Computed values

formula; symmetry; case; experiment; method; remark; result
orthorhombic barium cobalt fluoride BaCoF4; Cmc21; -; -; PBEsol; of the electrons alone, at long wavelengths; "refraction index 1.81; linear birefringence 0.133"
Au2HfAl; Fm-3m; -; -; LDA; -; enthalpy of formation -0.6 eV atom⁻¹
berthierite (FeSb2S4); -; -; -; r2SCANh; -; calculated band gap 1.7 eV
delafossite CoPdO2; R-3m; -; a = 2.831, c = 17.746 Å (delafossite 3R, hexagonal setting, powder X-ray diffraction); r2SCAN+rVV10; -; "unit-cell parameter a 2.814 Å; lattice parameter c 17.720 Å"
theta-CuAl2; -; -; -; r2SCAN; -; energy required to separate the solid into free neutral atoms 3.85 eV atom⁻¹
rock-salt SmTe; Fm-3m; 4f electrons in the valence; -; r2SCAN; -; enthalpy of formation -1.9 eV atom⁻¹
delta-Er2S3; P21/m; -; -; LDA; -; "unit-cell parameter a 9.896 Å; unit cell dimension b 3.888 Å; lattice parameter c 17.095 Å; β angle 98.71 degrees"
dioptase (CuSiO3·H2O); -; -; formation enthalpy -324.8 kcal/mol for CuSiO3(H2O), or -1.761 eV/atom (dioptase); BEEF-vdW; -; enthalpy of formation -1.5 eV atom⁻¹
rock-salt ZrN; Fm-3m; -; formation enthalpy -87 kcal/mol (298 K); vdW-DF-cx; -; enthalpy of formation -2.0 eV atom⁻¹
hexagonal Mn5Si3; P63/mcm; -; a = 6.91, c = 4.814 Å (Mn5Si3 type); r2SCAN+rVV10; -; "unit-cell parameter a 6.942 Å; lattice parameter c 4.806 Å"
monoclinic gallium tin selenide Ga4SnSe7; Pc; -; volume 26.25 Å³/atom (293 K, diffraction); HSE06; -; average volume per atom 27 Å³ per atom
orthorhombic MgTe2O5; Pbcn; -; -; r2SCANh; -; calculated band gap 3.4 eV
TaV2 Laves phase; Fd-3m; -; -; SCAN; -; net spin moment 0.0 μB/atom
gamma-CsPbI3; Pnma; -; -; HSE06; -; calculated minimum direct energy gap 2.34 eV
stibnite Sb2S3; Pnma; -; -; HSEsol; -; "effective isotropic shear modulus μ 17.1 GPa; polycrystalline elastic modulus E 42.0 GPa; ν_iso 0.231; elastic constant C11 26.4 GPa; elastic constant C12 13.9 GPa; elastic constant C13 10.1 GPa"
D022 VAl3; I4/mmm; -; a = 3.78, c = 8.321 Å (D022); rVV10; -; "unit-cell parameter a 3.763 Å; lattice parameter c 8.310 Å"